First-principles data

Sc₂GaN₃ in Immm, uniaxial strain ε = +1.2% along [100]
functional: PBEsol
energy difference ΔE with respect to the unstrained lattice: 1.776 meV/atom
uniaxial tensile stress (negative in compression): 4.569 GPa

SnO₂ in P4₂/nmc
functional: r2SCAN
m_h* (harmonic average over directions): 1.079 m₀

Al2GaP3 in Cm
functional: revPBE
remark: doubtful: it includes the strain energy of another functional's geometry
heat of formation: -0.56 eV per atom

Na₂LiF₃ in P3̄m1
functional: PBEsol+D3(BJ)
lowest Γ-point phonon frequency excluding acoustic modes (imaginary reported as negative): 152.2 cm⁻¹

MnAl in Pm3̄m
functional: LDA
mean atomic volume: 12.0 Å³ per atom

Ni₃AgZn₄ in Cmmm
functional: PBEsol
DOS near E_F (about ±0.2 eV): 0.388 states/eV per atom

MoSSe, 2D form, biaxial in-plane strain ε = +3%
functional: r2SCAN
computed smallest valence-to-conduction band gap at the same k-point: 1.353 eV

Ti₃W₃Al₂C₄ in P3m1
functional: PET-OMat-S (machine-learned potential)
remark: without LO-TO splitting
maximum zone-center phonon frequency (no LO-TO splitting): 672 cm⁻¹

ordered Cd₀.₂Hg₀.₈Te in R3m
functional: PBEsol
heat of formation: -0.19 eV per atom

Fe₄Co₂PtNi in Amm2, uniaxial strain ε = -2.4% along [100]
functional: PBEsol
DOS near E_F (about ±0.2 eV): 0.801 states/eV per atom
spin polarisation of the electronic states near the Fermi level: -57.13 %
largest single-site spin moment (m_max): 2.688 Bohr magnetons
energy difference ΔE with respect to the unstrained lattice: 4.496 meV/atom
uniaxial tensile stress (negative in compression): -5.122 GPa

EuZn₂Sn₂ in P4/nmm
functional: PBE+U
a-axis lattice constant: 4.684 Å
c-axis length: 11.34 Å
experiment: a = 4.528, c = 11.37 Å (X-ray diffraction)

ScAlO₃ in Cm, uniaxial strain ε = -0.8% along [100]
functional: SevenNet-l3i5 (machine-learned potential)
mean atomic volume: 11.0 Å³ per atom
experiment: unstrained ScAlO3 (Pnma): volume 9.30 Å³/atom (diffraction)

In₂HfSiO₇ in Cm, at the lattice parameters of In₂GeSiO₇
functional: HSE06@PBE
computed energy band gap: 4.37 eV

MnPS₃ in C2/m, (001) biaxial strain, ε = +1%
functional: LDA
computed energy band gap: 0.48 eV
experiment: unstrained MnPS3 (monoclinic, C2/m): band gap 3.0 eV

In₄AsN₃ in P4̄3m
functional: MACE-MPA-0 (machine-learned potential)
remark: without LO-TO splitting
maximum zone-center phonon frequency (no LO-TO splitting): 453 cm⁻¹

cubic PbTiO₃, input space group Pmmm, No. 47
functional: PBEsol
Debye temperature Θ_D from the average sound velocity: 497.5 K
experiment: PbTiO3 (P4mm): Debye temperature 337 K (polycrystal, calorimetric, specific heat)

NaSr₂LaTi₄O₁₂ in P4̄2m, (001) biaxial strain, ε = -0.8%
functional: PET-OMat-S (machine-learned potential)
mean atomic volume: 11.9 Å³ per atom

MgZnO2 in R-3m, -2% uniaxial strain along [0001]
functional: PBEsol
energy difference ΔE with respect to the unstrained lattice: 3.336 meV/atom
uniaxial tensile stress (negative in compression): -5.379 GPa

3C-SiC in F-43m
functional: PET-OMat-S (machine-learned potential)
relative energy vs. the R3m polymorph: -4.98 meV/atom

S in P3₁21, (0001) biaxial strain, ε = +0.75%
functional: GW (G0W0 from PBEsol)
computed energy band gap: 3.10 eV
experiment: unstrained S (Fddd): band gap 2.6 eV (300 K)

Mg₄Ni₃ in C2/m, (001) biaxial strain, ε = -4.5%
functional: PBEsol
computed energy band gap: 0.00 eV

Cd₃MnAs₂I₂ in P3m1, treated as non-magnetic
functional: LDA
DOS near E_F (about ±0.4 eV): 0.777 states/eV per atom
ΔE vs. FM start: 1317 meV per Mn atom

In3GaTe2Se2 in F222, +2% uniaxial strain along [001], other dimensions held
functional: r2SCAN
energy difference ΔE with respect to the unstrained lattice: 1.255 meV/atom
uniaxial tensile stress (negative in compression): 0.711 GPa

NdFeSi in P4/nmm, -1.5% biaxial strain in the (001) plane
functional: PBE
strain perpendicular to the (001) plane: 1.512 %